Formula, Symmetry, Case, Functional, Remark, Highest Γ-point phonon frequency [cm⁻¹], experiment
Sc2O3, R-3, on the lattice of In2O3, r²SCAN, without LO-TO splitting, 578, "unstrained Sc2O3 (Ia-3): highest zone-centre phonon = 669 cm⁻¹ (powder, Raman)"
Sr2Cu2TiSe5, "C2/m, No. 12", -, MACE-MPA-0 (machine-learned potential), without LO-TO splitting, 194, -